Computed values

* Co2GeSi (Pmc21), under uniaxial strain of +1.6% in the [100] direction: DFT-PBE largest Ge–ligand distance in the first coordination shell 2.689 angstrom, mean transverse strain ε_trans -0.515 %
* MgGeP2 (Pna21): DFT-PBE harmonic average of the effective mass of holes over crystal directions 0.343 m0
* Ni3Al (Fm-3m): DFT-PBE (remark: without LO-TO splitting) ω_max(Γ) 317 cm-1
* ZrNb3C4 (R-3m), +2% biaxial strain in the (0001) plane, other dimensions held: DFT-PBEsol average nearest-neighbor distance 2.270 angstrom, shortest Nb–X distance (X in the first shell) 2.260 angstrom, largest Nb–ligand distance in the first coordination shell 2.264 angstrom
* BaO6SrTi2 (P4mm): DFT-PBEsol electron band mass 0.57 m0
* GaN2Sc (R-3m): optB88-vdW V/N 10.7 Å3/atom
* w-BN (P63mc), biaxially strained by -2.25% in the (0001) plane, cell otherwise fixed: DFT-PBE calculated direct band gap 8.093 eV [lab value: BN (hexagonal (layered), P63/mmc): smallest direct gap = 6.42 eV (film, 300 K, photocurrent excitation spectroscopy)]
* FeNi (C2/c): DFT-PBEsol magnetization M 1.58 Bohr magnetons per atom [lab value: Fe0.5Ni0.5 (alloy, Fm-3m): saturation moment per atom = 1.69 μB (experimental value quoted from Swartzendruber et al.)]
* CoH3Zr (Cmcm), biaxially strained by +3% in the (001) plane, cell otherwise fixed: DFT-PBE density of electronic states g(E) within roughly 0.2 eV on either side of the Fermi level 0.366 states/eV per atom, electron spin polarization in an energy window around EF 6.17 %, largest local spin magnetic moment μ_spin 0.706 Bohr magnetons, strain energy Es 13.81 meV/atom, average in-plane stress (σxx + σyy)/2 (tensile > 0) 9.275 GPa
* O9Pb3Ti2Zr (P4mm): DFT-PBEsol V/N 13.1 Å3/atom
* Cu2Se4TiZn (I-42m): DFT-PBE (remark: doubtful: it includes the strain energy of another functional's geometry) formation energy -0.58 eV per atom
* NaBiTi2O6 (R3), +1.6% uniaxial strain along [0001], other dimensions held: hybrid DFT (HSE06) calculated direct band gap 4.252 eV [lab value: unstrained Na0.5Bi0.5TiO3 (alloy, R3c): optical gap = 3.03 eV (ceramic, direct-gap Tauc extrapolation, UV-visible Tauc plot)]
* Fe (Fm-3m): AM05 (remark: doubtful) magnetization M 0.35 Bohr magnetons per atom [lab value: Fe (bcc, Im-3m): saturation moment per atom = 2.219 μB]
* MgO2Zn (P3m1): rigid-ion Morse (force field) V/N 11.8 Å3/atom
* AgAuNi2O4 (P63/mmc): PBE+U magnetization M 0.28 Bohr magnetons per atom
* CrFMg3O4 (I4/mcm): DFT (r2SCAN) largest local spin magnetic moment μ_spin 2.680 Bohr magnetons
* Hf2Si4TiZr (Pm), (001) in-plane biaxial strain of +1.5%: DFT (r2SCAN) V/N 16.9 Å3/atom
* Pb2MgMoO6 (C2/m): DFT-PBE calculated energy gap 1.34 eV
* CoPS3 (C2/m): rev-vdW-DF2 density of electronic states g(E) within roughly 0.2 eV on either side of the Fermi level 0.412 states/eV per atom
* hexagonal diamond Si (P63/mmc), +2.4% [0001] uniaxial strain, lateral dimensions fixed: DFT (LDA) lowest Γ-point phonon frequency excluding acoustic modes (imaginary reported as negative) 105.5 cm-1
* AlNbO4 (I-4m2), with the lattice vectors of TiNbO4: DFT-PBEsol average nearest-neighbor distance 1.961 angstrom, average distance from the Al site to its 6 nearest neighbors 1.973 angstrom
* Mo3N4W (P2/m), (010) in-plane biaxial strain of +2.4%: DFT (r2SCAN) largest Mo–ligand distance in the first coordination shell 2.228 angstrom, out-of-plane strain normal to (010) -1.649 %
* Au2MnO4Sc (P-3m1): DFT-PBE calculated energy gap 0.00 eV
* GaInN2 (P4/mmm): DFT-PBE (remark: doubtful) density of electronic states g(E) within roughly 0.2 eV on either side of the Fermi level 0.119 states/eV per atom